Simulation summary

Cu2Sb [Fm-3m] by AM05 => computed electronic band gap 0.00 eV; vs lab value: Cu2Sb (P4/nmm): band gap = 0 eV (a metal, no gap)
LaPd2Al [R-3m] by optB88-vdW (remark: without LO-TO splitting) => maximum zone-center phonon frequency (no LO-TO splitting) 277 cm^-1
Sb4Te3 [R-3m], under an applied pressure of 1.5 GPa by r²SCAN+D3(BJ) => mean atomic volume 30.8 Å^3/atom
Si3GeS6Se2 [P1] by r²SCAN+D3(BJ) => formation energy per atom -0.65 eV atom⁻¹
SrLiZn [P4/nmm], on the lattice of SrMgZn by r²SCAN (remark: without LO-TO splitting) => maximum zone-center phonon frequency (no LO-TO splitting) 281 cm^-1
VZnGa2 [P4/mmm] by HSE => magnetization M 0.40 μB/atom
Os4Si3Ge [R3], in the unit cell of V4Si3Ge by r²SCAN (remark: without LO-TO splitting) => maximum zone-center phonon frequency (no LO-TO splitting) 483 cm^-1
CuInTe2 [I-42d], (110) biaxial strain, ε = -1% by PBEsol+D3 => mean atomic volume 28.2 Å^3/atom; vs lab value: unstrained CuInTe2 (I-42d): volume = 29.33 Å³/atom (diffraction)
Al5C3N [P63mc], -0.5% uniaxial strain along [11-20] by HISS => computed electronic band gap 2.00 eV; vs lab value: unstrained Al5C3N (alloy, P63/mmc): band gap = 2.2 eV
LiCu3TiTe4 [P-43m] by rev-vdW-DF2 => formation energy per atom -0.47 eV atom⁻¹
AuHSe [Aem2] by rVV10 => highest Γ-point phonon frequency of the simulation cell 2186 cm^-1
MnAgGa [P6_3/mmc], in the unit cell of MnCuGa by r²SCAN => magnetization M 1.18 μB/atom
Rb2Na2SeTe [P4mm] by PET-OMat-S (machine-learned potential) => mean atomic volume 35.3 Å^3/atom
InGa2AlAs4 [I-42m] by HSE (remark: without LO-TO splitting) => maximum zone-center phonon frequency (no LO-TO splitting) 368 cm^-1
CsTlCu2Br3Cl [P1], -1.2% biaxial strain in the (001) plane by r²SCAN => strain energy per atom 0.588 meV atom⁻¹, mean biaxial stress (tension positive) -0.228 GPa
RbLiBr2 [R-3m] by r²SCAN+SOC => computed electronic band gap 4.66 eV
SnGeSSe [Cm] by HSE => computed electronic band gap 0.53 eV
C [R-3m], +3.6% uniaxial deformation along [0001] by r²SCAN+rVV10 => lattice parameter a 2.456 angstrom, c-axis length 21.24 angstrom, mass density 2.158 g/cc, average nearest-neighbor distance 1.418 angstrom, smallest first-neighbour distance of carbon 1.418 angstrom, maximum first-shell C–neighbour separation r_max 1.418 angstrom; vs lab value: unstrained C (phase not stated): density = 2.25 g/cm³ (black form)
ZrIr2Ni [P4/mmm] by GGA-PBEsol => formation energy per atom -0.62 eV atom⁻¹
NaLi2Se2S7 [Imm2] by r²SCAN => formation energy per atom -0.50 eV atom⁻¹
Na2ScO6I [R-3] by HSE => computed smallest valence-to-conduction band gap at the same k-point 4.498 eV
In2O3 [Pbcn], -3% biaxial strain in the (010) plane by PET-OMat-S (machine-learned potential) => frequency of the lowest Γ-point optical mode (negative values denote imaginary frequencies) 92.50 cm^-1
IrPtRh2 [P2/m] by r²SCAN+SOC => electronic density of states near the Fermi level (within about 0.4 eV) 1.318 states/eV per atom, E_mix (ref. IrRh and PtRh, both R-3m) 30.07 meV atom⁻¹
Mg2RuIn2Ga [C2/m] by HSE => computed electronic band gap 0.00 eV
Sr2NF [R-3m] by GGA-PBEsol (remark: doubtful) => harmonic mean of the directional hole effective masses 2.596 mₑ
Cd2SiS4 [I-42m], +2% uniaxial deformation along [100] by r²SCAN+D4 => direction-averaged optical dielectric constant 4.848, static refractive index n(0) averaged over directions 2.202
W2S3Se [Imm2] by PET-OMAD-S (machine-learned potential) => mean atomic volume 18.5 Å^3/atom
Mg2GeO4 [Fddd] by HSE => computed smallest valence-to-conduction band gap at the same k-point 5.000 eV, harmonic mean of the directional hole effective masses 1.366 mₑ; vs lab value: Mg2GeO4 (spinel, Fd-3m): optical gap = 5.1 eV (film, spectroscopic ellipsometry)
WCu [P4/mmm], in the unit cell of WIr by GGA-PBEsol => electronic density of states near the Fermi level (within about 0.2 eV) 0.793 states/eV per atom, mean Fermi velocity ⟨vF⟩ 4.516 10⁵ m/s, polarization-averaged intraband plasma energy 6.320 eV, Drude plasma frequency for light polarized in the basal plane 6.962 eV, ħω_p,c 4.783 eV, ρ0λ averaged over transport directions 7.565 10⁻¹⁶ Ω m²
RbCdClBr2 [P21/m], +1.5% biaxial strain in the (001) plane, other dimensions held by r²SCAN (remark: without LO-TO splitting) => maximum zone-center phonon frequency (no LO-TO splitting) 251 cm^-1
MgNiP [P63/mmc] by GGA-PBEsol (remark: without LO-TO splitting) => maximum zone-center phonon frequency (no LO-TO splitting) 413 cm^-1
BaCaCu4Si4 [Cmmm], on the lattice of BaCaAu4Si4 by GGA-PBEsol => frequency of the lowest Γ-point optical mode (negative values denote imaginary frequencies) 36.32 cm^-1